Calculated properties

Compound  Space group  Method  Result  experimental value
spinel CoNi2O4  Fd-3m  HSE06  size of the largest magnetic moment inside any cobalt atomic sphere 2.95 Bohr magnetons; size of the largest magnetic moment inside any nickel atomic sphere 1.44 Bohr magnetons; size of the largest magnetic moment inside any oxygen atomic sphere 0.20 Bohr magnetons  -
cubic Cr5AlS8  F-43m  r2SCAN  net magnetization 1.2 μ_B/atom  -
Ba2Pd3Ga4Sn  P-4m2  r2SCAN  V/N 22 Å³ per atom  -
monoclinic FeBi2F8  C2/m  HSE06  computed E_g (direct) 3.35 eV; computed fundamental gap including spin–orbit effects 2.70 eV  -
hexagonal GaHgTi4N2  P-6m2  r2SCAN  Fermi-level DOS including spin-orbit effects 0.45 per eV per atom  -
trigonal Ag2CaBaSb2  P-3m1  r²SCAN+rVV10  electron occupation of the 5p subshell per barium atom 6.0; mean energy of the filled barium 5p states measured from the valence band edge -14.25 eV; electron occupation of the 4d subshell per silver atom 9.9; mean energy of the filled silver 4d states measured from the valence band edge -5.47 eV; electron occupation of the 5s subshell per antimony atom 1.7; mean energy of the filled antimony 5s states measured from the valence band edge -9.81 eV  -
orthorhombic elemental selenium  C2221  r²SCAN+rVV10  computed E_g (direct) 1.66 eV  Se (P3221): smallest direct gap = 1.95 eV (at an unstated temperature)
rhombohedral SnRh3Na3O8  R-3m  r2SCAN  E(VB) − E(VB−1) 0.13 eV  -
tetragonal MnZn2O4  P4322  r²SCAN+U  bulk modulus 184 GPa  -
triclinic C12H10Cl2N2O4Pd  P-1  r²SCAN+rVV10  electron occupation of the 2p subshell per carbon atom 2.4; mean energy of the filled carbon 2p states measured from the valence band edge -5.85 eV; electron occupation of the 2p subshell per oxygen atom 4.5; mean energy of the filled oxygen 2p states measured from the valence band edge -5.40 eV; electron occupation of the 3p subshell per chlorine atom 5.5; mean energy of the filled chlorine 3p states measured from the valence band edge -2.17 eV  -
monoclinic Al2Cu2SeS3  C2  r2SCAN  magnitude of the Al quadrupole coupling constant 1.04 MHz; highest-frequency Al NQR line 0.283 MHz; V_zz(Se) -9.53 ×10²¹ V/m²; EFG asymmetry (Se) 0.81  -
rhombohedral CrBi6O12  R-3  r2SCAN  shortest Cr–O distance 1.86 angstrom; shortest Bi–O distance 2.17 angstrom  -
monoclinic C11H17NO2  P21  r²SCAN+rVV10  conduction-band effective mass 2.10 m_e  -
MgFePt2  P4/mmm  r2SCAN  net magnetization 0.0 μ_B/atom  -
Ni2As  P4/nmm  r2SCAN  absorption cross section per particle volume (C_abs/V) for a small sphere immersed in water, 400 to 700 nm 19 μm²/μm³; absorption cross section per particle volume (C_abs/V) for a small sphere immersed in water, 700 to 1350 nm 6.2 μm²/μm³  -
cubic Mo4GaTe4S4  F-43m  r2SCAN  magnetisation μ_0M 0.039 T  -
tetragonal CaBa3B24  P4/mmm  r2SCAN  L* (CIELAB colour) 63; color coordinate a* -1; yellowness (b*) 1; chroma in the CIE L*a*b* colour space 1  -
palladseite (Pd17Se15)  -  HSE06  computed band gap 0.0 eV  band gap = 0 eV (a metal, no gap)
TiIrCuZn  I-4m2  r2SCAN  shortest Ir–Zn distance 2.66 angstrom; shortest Ti–Cu distance 2.66 angstrom; shortest Ti–Ir distance 2.66 angstrom  -
orthorhombic TaBr2F2  Immm  r²SCAN+rVV10  V/N 21 Å³ per atom  -
BaSr2(BO3)2  C2/m  r2SCAN  V/N 15 Å³ per atom  -
tetragonal PtRh4Sc5  P4/mmm  r2SCAN  density of electronic states at ε_F 0.41 per eV per atom  -
tetragonal Pt3IrMg4  P4/mmm  r2SCAN  mean atoms-in-molecules (AIM) charge on Mg 1.63 e; mean atoms-in-molecules (AIM) charge on Ir -1.73 e; mean atoms-in-molecules (AIM) charge on Pt -1.59 e  -
C5H9NOS  P21/c  r²SCAN+rVV10 shifted to the HSE06 gap  long-wavelength limit of the optical refractive index n_∞ 1.66; optical permittivity ε_opt 2.77; refractive index at 589 nm 1.69; long-wavelength birefringence 0.207; optical birefringence at 589 nm 0.233; reciprocal dispersive power 34  -